| formula | space group | system | functional | remark | result | expt. |
|---|---|---|---|---|---|---|
| PdNi3Si4 | Pm, No. 6 | uniaxial [001] strain of -2% | PBEsol | - | a 5.222 Å; unit cell dimension b 3.430 Å; lattice parameter c 5.558 Å; density 6.587 g/cm^3; mean nearest-neighbour (NN) spacing 2.292 Å; shortest bond length from Si to its first coordination sphere 2.232 Å | - |
| A15 V3Sb | Pm-3n | - | PBEsol | doubtful: it includes the strain energy of another functional's geometry | heat of formation -0.27 eV per atom | - |
| Ga2NP | R3m | - | PET-OMat-S (machine-learned potential) | - | heat of formation -0.21 eV per atom | - |
| Mg3CoSi2O8 | Imma, No. 74 | - | PBE+U | - | largest single-site spin moment (m_max) 2.720 μ_B | - |
| ordered Sc2FeIn0.5Al0.5 | Pmmm, No. 47 | - | PBEsol | - | DOS within ~0.2 eV of EF 0.381 states/eV per atom | - |
| Cs2AgYF6 | Fm-3m, No. 225 | - | LDA | - | density 5.300 g/cm^3; mean nearest-neighbour (NN) spacing 2.363 Å; a 8.973 Å; average nearest-neighbor distance at the 6-coordinate Ag site 2.354 Å | - |
| Co3O4 | Fd-3m | - | HSE06 | - | largest single-site spin moment (m_max) 2.652 μ_B | ordered moment = 3.4 μB (spinel, for Co, neutron diffraction) |
| PbGe3Si2N8 | Pm, No. 6 | - | MACE-MPA-0 (machine-learned potential) | - | volume 12.8 Å3/atom | - |
| Zn4GeSiO8 | I-4 | - | SevenNet-0 (machine-learned potential) | - | C44 56.00 GPa; Poisson's ratio from the Hill-averaged bulk and shear moduli 0.355; polycrystalline longitudinal sound velocity 6.046 km/s; vt (polycrystal) 2.870 km/s; Debye temperature from elastic wave velocities 417.2 K | - |
| L12 Cu3Au | Pm-3m | - | AM05 | - | bulk modulus 172 GPa | bulk modulus = 152 GPa |
| ordered PbHf0.5Ti0.5S3 | Pmm2, No. 25 | pressure: 2 GPa | CHGNet 0.3.0 (machine-learned potential) | - | volume 23.8 Å3/atom | - |
| CdHgZnSe3 | Imm2 | - | revTPSS | doubtful: it includes the strain energy of another functional's geometry | heat of formation -0.41 eV per atom | - |
| NaFeSn2O6 | C2/c, No. 15 | - | r2SCAN | not the ground state | a 11.52 Å; unit cell dimension b 8.980 Å; lattice parameter c 5.778 Å; density 4.946 g/cm^3; mean nearest-neighbour (NN) spacing 2.019 Å; β angle of the conventional unit cell 112.1 ° | - |
| ordered HgS0.2Se0.4Te0.4 | Imm2, No. 44 | - | r2SCAN | - | density 7.703 g/cm^3; mean nearest-neighbour (NN) spacing 2.697 Å; a 4.474 Å; unit cell dimension b 4.474 Å; lattice parameter c 31.19 Å; average nearest-neighbor distance at the 4-coordinate Hg site 2.729 Å | - |
| Ge7Si5 | P3m1, No. 156 | - | r2SCAN | doubtful: it includes the strain energy of another functional's geometry | heat of formation 0.02 eV per atom | - |
| ScAlO3 (scandium orthoaluminate) | C2/c, No. 15 | - | GW (G₀W₀@PBEsol) | - | calculated smallest valence-to-conduction band gap at the same k-point 6.433 eV | - |
| In2GaN3 | Imm2, No. 44 | - | mBJ | - | calculated smallest valence-to-conduction band gap at the same k-point 1.089 eV | - |
| YNbO4 | P-4m2 | - | r2SCAN | - | heat of formation -3.22 eV per atom | - |
| CdZnS2 | P3m1 | +1.5% uniaxial strain along [1-100] | PBE | - | volume 23.2 Å3/atom | - |
| B2NP | C2/m, No. 12 | - | rVV10 | without LO-TO splitting | highest Γ-point phonon frequency 1216 cm^-1 | - |
| half-Heusler NbCoSn | - | +1.5% (001) biaxial strain | PET-OMat-S+D3(BJ) (machine-learned potential) | - | elastic strain energy 7.803 meV atom⁻¹; half-trace of the in-plane stress tensor (compression negative) 4.840 GPa | - |
| MgCdCa8Se10 | P3m1 | - | MACE-MPA-0 (machine-learned potential) | - | lowest optical-branch frequency at the BZ center (negative for an imaginary mode) 26.66 cm^-1 | - |
| ordered Hg0.5Zn0.5S0.5Te0.5 | R3m, No. 160 | - | PBE | - | heat of formation -0.30 eV per atom | - |
| VRh3 | Pm-3m, No. 221 | uniaxial [001] strain of +1.6% | LAK | - | calculated band gap Eg 0.00 eV | - |